Calculated properties

[r²SCAN+rVV10] SnGeSeTe (space group Pm, no. 6): G_VRH = 16.75 GPa, modulus of elasticity (Hill average) = 41.57 GPa, VRH Poisson's ratio = 0.240
[PET-OMat-S (machine-learned potential)] Ga4AlAs5 (space group Cm, no. 8): G_VRH = 38.84 GPa, modulus of elasticity (Hill average) = 96.05 GPa, VRH Poisson's ratio = 0.237, theoretical Vickers hardness (H_v, empirical model) = 5.864 GPa, aggregate compressional wave velocity V_P = 4.865 km/s, aggregate shear-wave velocity V_S = 2.858 km/s
[DFT-LDA] GaB3Sb4 (space group P-43m, no. 215) (remark: doubtful: the k-mesh, or the interpolation on it, may be too coarse): G_VRH = 56.83 GPa, modulus of elasticity (Hill average) = 141.0 GPa, second-order elastic constant C11 = 152.4 GPa, second-order elastic constant C12 = 59.76 GPa, second-order elastic constant C44 = 65.16 GPa, VRH Poisson's ratio = 0.241
[MACE-MPA-0 (machine-learned potential)] In3Al2GaZn3O12 (space group Cm, no. 8): G_VRH = 58.63 GPa, modulus of elasticity (Hill average) = 156.4 GPa, highest Γ-point phonon frequency of the simulation cell = 619.6 cm^-1, ΔH_mix relative to InGaZnO4 (R3m) and InAlZnO4 (R3m) = -2.131 meV/atom
[MACE-MPA-0 (machine-learned potential)] YNbO4 (space group P2/c): G_VRH = 59.62 GPa, modulus of elasticity (Hill average) = 157.0 GPa, VRH Poisson's ratio = 0.317, aggregate compressional wave velocity V_P = 6.446 km/s, aggregate shear-wave velocity V_S = 3.340 km/s, Debye temperature from elastic constants = 476.7 K
[PET-MAD-S 1.6+D3(BJ) (machine-learned potential)] Zn2GeSiN4 (space group Pc, no. 7): G_VRH = 112.4 GPa, modulus of elasticity (Hill average) = 282.9 GPa, highest Γ-point phonon frequency of the simulation cell = 870.8 cm^-1
[PET-MAD-S 1.6 (machine-learned potential)] Sn2GeSi3N8 (space group R3m, no. 160): G_VRH = 157.2 GPa, modulus of elasticity (Hill average) = 386.3 GPa, second-order elastic constant C11 = 469.6 GPa, second-order elastic constant C12 = 132.1 GPa, second-order elastic constant C13 = 96.28 GPa, second-order elastic constant C33 = 547.6 GPa
[MACE-MPA-0 (machine-learned potential)] PdNiGe2 (space group P21/m, no. 11): G_VRH = 42.30 GPa, modulus of elasticity (Hill average) = 113.0 GPa
[PET-OMat-S (machine-learned potential)] In5GaAl2P8 (space group Amm2, no. 38): G_VRH = 36.09 GPa, modulus of elasticity (Hill average) = 91.58 GPa, highest Γ-point phonon frequency of the simulation cell = 410.5 cm^-1, ΔH_mix relative to Ga3AlP4 (Pmm2) and In3AlP4 (Pmm2) = 7.282 meV/atom
[EAM (force field)] PtFeCo5Ni (space group Immm, no. 71): G_VRH = 55.52 GPa, modulus of elasticity (Hill average) = 151.0 GPa, highest Γ-point phonon frequency of the simulation cell = 307.2 cm^-1, ΔH_mix relative to PtFeNi6 (Fm-3m) and PtFeCo6 (Fm-3m) = 0.771 meV/atom
[r²SCAN] LuSi2NbO8 (space group I-4m2): G_VRH = 105.3 GPa, modulus of elasticity (Hill average) = 272.7 GPa, second-order elastic constant C11 = 414.1 GPa, second-order elastic constant C12 = 62.28 GPa, second-order elastic constant C13 = 142.8 GPa, second-order elastic constant C33 = 493.3 GPa
[MACE-MPA-0 (machine-learned potential)] Al6N4AsP (space group Cm, no. 8): G_VRH = 68.83 GPa, modulus of elasticity (Hill average) = 178.2 GPa, highest Γ-point phonon frequency of the simulation cell = 609.9 cm^-1, ΔH_mix relative to Al3N2P (Imm2) and Al3N2As (Imm2) = 3.189 meV/atom, VRH Poisson's ratio = 0.295, theoretical Vickers hardness (H_v, empirical model) = 10.39 GPa
[PET-OMat-S (machine-learned potential)] MnFe2Co (space group P4mm, no. 99): G_VRH = 90.31 GPa, modulus of elasticity (Hill average) = 220.5 GPa, second-order elastic constant C11 = 214.8 GPa, second-order elastic constant C12 = 90.42 GPa, second-order elastic constant C13 = 89.36 GPa, second-order elastic constant C33 = 216.2 GPa
[GGA-PBEsol] In2GeSiO7 (space group Cm, no. 8): G_VRH = 51.94 GPa, modulus of elasticity (Hill average) = 137.8 GPa, VRH Poisson's ratio = 0.327, aggregate compressional wave velocity V_P = 6.140 km/s, aggregate shear-wave velocity V_S = 3.115 km/s, Debye temperature from elastic constants = 448.2 K
[SevenNet-0 (machine-learned potential)] Cu4SiGeO8 (space group I-4m2, no. 119): G_VRH = 35.69 GPa, modulus of elasticity (Hill average) = 92.67 GPa, highest Γ-point phonon frequency of the simulation cell = 835.2 cm^-1, ΔH_mix relative to Cu2SiO4 (I41/amd) and Cu2GeO4 (I41/amd) = 2.638 meV/atom, VRH Poisson's ratio = 0.298, aggregate compressional wave velocity V_P = 4.948 km/s
[MACE-MPA-0 (machine-learned potential)] FeCoPt2 (space group Pmmm): G_VRH = 95.41 GPa, modulus of elasticity (Hill average) = 249.3 GPa, VRH Poisson's ratio = 0.306, aggregate compressional wave velocity V_P = 4.749 km/s, aggregate shear-wave velocity V_S = 2.509 km/s, Debye temperature from elastic constants = 347.9 K
[GGA-PBEsol] MgZnO2 (space group Cmmm, no. 65): G_VRH = 33.56 GPa, modulus of elasticity (Hill average) = 92.16 GPa, VRH Poisson's ratio = 0.373, aggregate compressional wave velocity V_P = 6.365 km/s, aggregate shear-wave velocity V_S = 2.865 km/s, Debye temperature from elastic constants = 416.2 K
[MACE-MPA-0 (machine-learned potential)] MnVAlB2 (space group C2/m, no. 12): G_VRH = 138.1 GPa, modulus of elasticity (Hill average) = 342.5 GPa, highest Γ-point phonon frequency of the simulation cell = 816.2 cm^-1, ΔH_mix relative to Mn2AlB2 (Cmmm) and V2AlB2 (Cmmm) = 30.76 meV/atom, VRH Poisson's ratio = 0.240, aggregate compressional wave velocity V_P = 8.697 km/s
[GGA-PBE] 3C-SiC: G_VRH = 191.6 GPa, modulus of elasticity (Hill average) = 442.3 GPa, second-order elastic constant C11 = 389.5 GPa, second-order elastic constant C12 = 125.1 GPa, second-order elastic constant C44 = 245.7 GPa, VRH Poisson's ratio = 0.154 [measured: shear modulus 168.3 GPa (β, cubic), Young's modulus 470 GPa (sphalerite), C11 390 GPa (cubic), C12 132 GPa (give or take 10), C44 256 GPa (zinc blende (3C, beta), quoted earlier experiment), Poisson's ratio 0.17 (3C, 298 K, isotropic aggregate average from single-crystal elastic constants)]
[PET-OMat-S (machine-learned potential)] In2SeS (space group Pmn21): G_VRH = 12.93 GPa, modulus of elasticity (Hill average) = 30.94 GPa, VRH Poisson's ratio = 0.197, aggregate compressional wave velocity V_P = 2.601 km/s, aggregate shear-wave velocity V_S = 1.598 km/s, Debye temperature from elastic constants = 173.1 K
[GGA-PBEsol] Ba4F4BrClI2 (space group I4mm, no. 107): G_VRH = 15.30 GPa, modulus of elasticity (Hill average) = 39.25 GPa, highest Γ-point phonon frequency of the simulation cell = 296.1 cm^-1, ΔH_mix relative to Ba2F2BrI (P4mm) and Ba2F2ClI (P4mm) = 1.101 meV/atom, VRH Poisson's ratio = 0.282, aggregate compressional wave velocity V_P = 3.110 km/s
[PET-OMAD-S (machine-learned potential)] Si4Ge3C (space group P-43m, no. 215): G_VRH = 49.37 GPa, modulus of elasticity (Hill average) = 126.9 GPa, ΔH_mix relative to SiGe (F-43m) and SiC (F-43m) = 223.2 meV/atom, VRH Poisson's ratio = 0.285, theoretical Vickers hardness (H_v, empirical model) = 7.454 GPa, aggregate compressional wave velocity V_P = 6.436 km/s
[EAM (force field)] NiCuAl (space group P3m1, no. 156) (remark: doubtful: it relaxed to a cell whose proportions differ from the given one's by over 8%): G_VRH = 24.65 GPa, modulus of elasticity (Hill average) = 65.87 GPa, second-order elastic constant C11 = 109.5 GPa, second-order elastic constant C12 = 48.81 GPa, second-order elastic constant C13 = 38.94 GPa, second-order elastic constant C33 = 131.0 GPa
[PET-OMat-S (machine-learned potential)] Ti3Al8 (space group C2/m, no. 12): G_VRH = 65.87 GPa, modulus of elasticity (Hill average) = 162.9 GPa, highest Γ-point phonon frequency of the simulation cell = 336.3 cm^-1